Computed values

As measured, Sn4As3 (R-3m) has a volume of 24.76 Å³/atom (diffraction). DFT (r2SCAN) predicts that Sn₄As₃ [No. 166] has a volume per atom of 25.4 Å3/atom.
DFT (r2SCAN) predicts that AuReO₄ [No. 152] has a volume per atom of 17.9 Å3/atom.
DFT (r2SCAN) gives LaThB2N2 [C2/m] a volume per atom of 13.8 Å3/atom.
HSE06+D3 predicts that SrCaSe₂S₂ [No. 5] has a volume per atom of 23.0 Å3/atom.
Measurements on GeO2 (P42/mnm) find a volume of 9.22 Å³/atom (diffraction). r2SCAN+rVV10 predicts that GeO₂ [No. 119] has a volume per atom of 16.6 Å3/atom.
r2SCAN+D4 predicts that ZrV₂O₆F₂ [No. 12] has a volume per atom of 15.4 Å3/atom.
DFT (r2SCAN) gives Li2TlLuO4 [P21/m] a volume per atom of 12.0 Å3/atom.
DFT (r2SCAN) predicts that Sr₃CaHfO₆ [No. 167] has a volume per atom of 15.2 Å3/atom.